BeZn₃Se₂Te₂ [No. 25] by r2SCAN0 => calculated E_g^dir 3.340 eV
Mg2GeTe4 [I-42m], on the lattice of Mg2SiTe4 by DFT (r2SCAN) => calculated E_g^dir 1.685 eV
SnH₂F₂ [No. 15] by HSE06+D3 (remark: doubtful: it relaxed to a cell whose proportions differ from the given one's by over 8%) => calculated E_g^dir 7.316 eV, direction-averaged hole mass m_h (harmonic mean) 2.094 m₀
Fr2NiF6 [Fm-3m], +1.5% biaxial strain in the (001) plane by hybrid DFT (HSE06) => calculated E_g^dir 4.585 eV
4H-stannic sulfide [No. 186], -2% uniaxial strain along [11-20] by DD-r2SCANH => calculated E_g^dir 2.808 eV, median energy of optical transitions 6.942 eV; vs observed: unstrained SnS2 (P-3m1): smallest direct gap 2.88 eV (optical measurement)
CaCdPH [No. 166], on the lattice of CaZnPH by DFT-LDA => calculated E_g^dir 1.820 eV
SnPtS₃Se [No. 6] by evGW0@r2SCAN => calculated E_g^dir 2.264 eV, median energy of optical transitions 4.849 eV
scheelite-type lutetium vanadate, -3.6% biaxial strain in the (110) plane, other dimensions held by hybrid DFT (HSE06) => calculated E_g^dir 4.084 eV; vs observed: unstrained LuVO4 (I41/amd): band gap 3.79 eV (normal-incidence reflectance maximum)
keatite (silicon(IV) oxide), +1.5% uniaxial strain along [001] by DD-PBE0 => calculated E_g^dir 10.16 eV; vs observed: unstrained SiO2 (P42/mnm): optical gap 8.75 eV (single crystal, 290 K, optical absorption threshold)
CsRbBr2I4 [R-3m] by hybrid DFT (HSE06) => calculated E_g^dir 2.712 eV, G_H 2.34 GPa, modulus of elasticity (Hill average) 6.28 GPa, elastic stiffness coefficient c11 10.40 GPa, elastic stiffness coefficient c12 6.48 GPa, elastic stiffness coefficient c13 0.88 GPa
Ga₂SbBi [No. 115] by LC-ωPBE => calculated E_g^dir 4.224 eV
AlB₆Sb₇ [No. 146] by r2SCANh => calculated E_g^dir 2.400 eV
C₁₄H₁₂F₄Br₂N₂ [No. 14] by HSE06+D3 => calculated E_g^dir 4.655 eV
CaPb₂S₃ [No. 139] by HSEsol => calculated E_g^dir 1.528 eV, direction-averaged hole mass m_h (harmonic mean) 0.200 m₀
Ag₂InGaTe₄ [No. 121] by hybrid DFT (HSE06) => calculated E_g^dir 0.629 eV, direction-averaged hole mass m_h (harmonic mean) 0.176 m₀; vs observed: AgGa0.5In0.5Te2 (alloy, I-42d): band gap 1.14 eV (film, optical absorption)
Ga₂Al₄As₅P [No. 156] by DFT (PBEsol) => calculated E_g^dir 0.996 eV
strontium monosulfide [No. 221], at 3 GPa by DFT (PBEsol) => calculated E_g^dir 1.732 eV; vs observed: SrS (phase not stated) at ambient pressure: smallest direct gap 4.83 eV (2 K, at X)
Mg₂Ga₂S₅ [No. 164], +2% biaxial strain in the (0001) plane by sX-LDA => calculated E_g^dir 1.823 eV, E_strained − E_unstrained 6.519 meV per atom, mean biaxial stress (tension positive) 2.985 GPa
Al₃N₂As [No. 36], +1.5% biaxial strain in the (001) plane by DFT (PBEsol) => calculated E_g^dir 1.923 eV
SrNiSO₆ [No. 149], +1% biaxial strain in the (0001) plane by hybrid DFT (HSE06) => calculated E_g^dir 3.017 eV, direction-averaged hole mass m_h (harmonic mean) 3.054 m₀, E_strained − E_unstrained 2.259 meV per atom, mean biaxial stress (tension positive) 3.458 GPa
YSc₃BN₅ [No. 44] by vdW-DF3-opt1 => calculated E_g^dir 0.327 eV
lanthanum zirconium oxide [No. 227], -1.2% biaxial strain in the (111) plane by RS-DDH => calculated E_g^dir 6.168 eV
Pb3Si3N8 [P-6], -1.6% biaxial strain in the (0001) plane by GW (G0W0 from r2SCAN) => calculated E_g^dir 1.341 eV
ScSbSeTe₂, atomically thin sheet by DFT (r2SCAN) => calculated E_g^dir 1.294 eV